{"formula": "InGaN2", "sg": "Cm", "case": "Sn substituting for Ga (site 2 of 3), 1 in 9", "xc": "PBE", "calculated max. energy gap near EF [eV]": 0.248, "calculated energy separation between the highest filled and lowest empty states [eV]": 0.000, "measured": "In0.5Ga0.5N (alloy, wurtzite, P63mc): band gap = 1.75 eV (film, 295 K, optical absorption)"}
{"formula": "In2Ga2Al3P7", "sg": "I-4m2", "xc": "HSE06@PBE", "calculated max. energy gap near EF [eV]": 2.243, "calculated energy separation between the highest filled and lowest empty states [eV]": 2.243}
{"formula": "ordered ZrGe0.5Si0.5O4", "sg": "Cmm2", "case": "neutral Zr-site vacancy (V_{Zr}) (site 2 of 2), 24-atom cell", "xc": "PBE0", "remark": "doubtful: the moment doesn't fit the electron count, so bands are partly filled on this k-mesh", "calculated max. energy gap near EF [eV]": 1.867, "calculated energy separation between the highest filled and lowest empty states [eV]": 0.000, "M_tot per cell [Bohr magnetons]": 1, "highest spin magnetic moment among all atomic sites [Bohr magnetons]": 0.686}
{"formula": "LaSeBr", "sg": "Pnma", "xc": "optB86b-vdW", "calculated max. energy gap near EF [eV]": 1.587, "calculated energy separation between the highest filled and lowest empty states [eV]": 1.587}
{"formula": "rutile manganese difluoride", "case": "substitutional O impurity at the F site (O_{F}), 1 in 16", "xc": "PBEsol", "calculated max. energy gap near EF [eV]": 1.380, "calculated energy separation between the highest filled and lowest empty states [eV]": 0.116, "measured": "undoped MnF2 (rutile, P42/mnm): band gap = 9.0 eV"}
{"formula": "InGa2PAs2", "sg": "P3m1", "xc": "r²SCAN", "calculated max. energy gap near EF [eV]": 0.441, "calculated energy separation between the highest filled and lowest empty states [eV]": 0.441}
{"formula": "Pb3ZrTi2O9", "sg": "P4mm", "case": "substitutional Fe impurity at the Ti site (Fe_{Ti}) (site 2 of 2), 1 in 4", "xc": "PBE+U", "calculated max. energy gap near EF [eV]": 1.149, "calculated energy separation between the highest filled and lowest empty states [eV]": 0.224}
{"formula": "ordered ZnS0.6Se0.2Te0.2", "sg": "Cm", "xc": "PBE", "calculated max. energy gap near EF [eV]": 0.227, "calculated energy separation between the highest filled and lowest empty states [eV]": 0.227}